Simulation summary

Task: estimate the r²SCAN+rVV10 result for Cs3Lu2Cl9 (space group R-3c) (remark: without LO-TO splitting).
Answer: highest zone-center phonon 297 cm-1

Task: estimate the DFT-r2SCAN result for YAgOSe (space group P4/nmm, #129) (remark: without LO-TO splitting).
Answer: highest zone-center phonon 504 cm-1

Task: estimate the DFT-r2SCAN result for Cs3IO5 (space group Cmcm, #63) (remark: without LO-TO splitting).
Answer: highest zone-center phonon 740 cm-1

Task: estimate the r²SCAN+rVV10 result for α-NaOH (remark: has imaginary modes; without LO-TO splitting).
Answer: highest zone-center phonon 3790 cm-1

Task: estimate the r²SCAN+U result for NiCrO4 (space group Cmcm, #63) (remark: without LO-TO splitting).
Answer: highest zone-center phonon 992 cm-1
In the lab, it shows a highest zone-centre phonon of 925 cm⁻¹ (powder, infrared absorption).

Task: estimate the r²SCAN+rVV10 result for KNdS2 (space group R-3m, #166) (remark: without LO-TO splitting).
Answer: highest zone-center phonon 263 cm-1

Q: What does DFT-r2SCAN give for Sr2ScF7 (space group P2_1/c, #14) (remark: without LO-TO splitting)?
A: The highest zone-center phonon is 516 cm-1.

Q: What does DFT-r2SCAN give for Y2GaSbO7 (space group Imma, #74) (remark: without LO-TO splitting)?
A: The highest zone-center phonon is 786 cm-1.

Q: What does DFT-r2SCAN give for alpha-BaCaAlF7 (remark: without LO-TO splitting)?
A: The highest zone-center phonon is 679 cm-1.

Q: What does r²SCAN+U give for Ba2VO3F (space group Pmmn) (remark: without LO-TO splitting)?
A: The highest zone-center phonon is 640 cm-1.

Q: What does DFT-r2SCAN give for monoclinic SrCrO4 (remark: without LO-TO splitting)?
A: The highest zone-center phonon is 973 cm-1.
In the lab, it shows a highest zone-centre phonon of 970 cm⁻¹ (single crystal, Raman spectroscopy).

Task: estimate the r²SCAN+rVV10 result for C4H8CuN2O6 (space group P2_1/c, #14) (remark: without LO-TO splitting).
Answer: highest zone-center phonon 3441 cm-1

Q: What does DFT-r2SCAN give for Li16Nb2ON8 (space group R-3, #148) (remark: without LO-TO splitting)?
A: The highest zone-center phonon is 813 cm-1.

Task: estimate the r²SCAN+rVV10 result for Sr5Br8Cl2 (space group P4/n) (remark: without LO-TO splitting).
Answer: highest zone-center phonon 215 cm-1

Task: estimate the r²SCAN+rVV10 result for Rb2Te2 (space group P-62m, #189) (remark: without LO-TO splitting).
Answer: highest zone-center phonon 176 cm-1

Q: What does DFT-r2SCAN give for Nb4Zn2C (space group Fd-3m) (remark: has imaginary modes; without LO-TO splitting)?
A: The highest zone-center phonon is 595 cm-1.

Q: What does DFT-r2SCAN give for isokite (CaMg(PO4)F) (remark: without LO-TO splitting)?
A: The highest zone-center phonon is 1067 cm-1.

Q: What does DFT-r2SCAN give for AgSc(CO3)2 (space group C2/c, #15) (remark: without LO-TO splitting)?
A: The highest zone-center phonon is 1568 cm-1.

Task: estimate the DFT-r2SCAN result for Ag2Sc2TiS6 (space group P-31m) (remark: without LO-TO splitting).
Answer: highest zone-center phonon 341 cm-1

Task: estimate the r²SCAN+rVV10 result for Sc2GeBr2 (space group R-3m, #166) (remark: without LO-TO splitting).
Answer: highest zone-center phonon 289 cm-1

Q: What does DFT-r2SCAN give for Lu2CdS4 (space group Fd-3m) (remark: without LO-TO splitting)?
A: The highest zone-center phonon is 349 cm-1.

Q: What does r²SCAN+rVV10 give for Tl3SbS3 (space group R3m, #160) (remark: without LO-TO splitting)?
A: The highest zone-center phonon is 322 cm-1.
Experimentally, it has a highest zone-centre phonon of 326 cm⁻¹ (powder, 77 K, infrared absorption).

Task: estimate the DFT-r2SCAN result for CaGa2O4 (space group Fd-3m, #227) (remark: without LO-TO splitting).
Answer: highest zone-center phonon 711 cm-1

Task: estimate the DFT-r2SCAN result for RbGd3F10 (space group P6_3mc, #186) (remark: without LO-TO splitting).
Answer: highest zone-center phonon 524 cm-1

Task: estimate the r²SCAN+rVV10 result for SiOF2 (space group Pbcm, #57) (remark: without LO-TO splitting).
Answer: highest zone-center phonon 1201 cm-1

Q: What does DFT-r2SCAN give for ScVO2(SeO3)2 (space group P2_1/c, #14) (remark: without LO-TO splitting)?
A: The highest zone-center phonon is 1056 cm-1.

Q: What does DFT-r2SCAN give for PdPtS2 (space group Pmmm) (remark: without LO-TO splitting)?
A: The highest zone-center phonon is 445 cm-1.

Q: What does DFT-r2SCAN give for SrMg2FeH8 (space group P-3m1, #164) (remark: without LO-TO splitting)?
A: The highest zone-center phonon is 1892 cm-1.

Task: estimate the r²SCAN+rVV10 result for KAg2IrCl6 (space group R-3, #148) (remark: without LO-TO splitting).
Answer: highest zone-center phonon 324 cm-1

Task: estimate the r²SCAN+U result for Mn2Rh2O7 (space group Fd-3m, #227) (remark: has imaginary modes; without LO-TO splitting).
Answer: highest zone-center phonon 753 cm-1

Q: What does DFT-r2SCAN give for ZnAlAsSe (space group R3m, #160) (remark: without LO-TO splitting)?
A: The highest zone-center phonon is 366 cm-1.

Task: estimate the r²SCAN+rVV10 result for Y2SeS2 (space group Immm, #71) (remark: without LO-TO splitting).
Answer: highest zone-center phonon 313 cm-1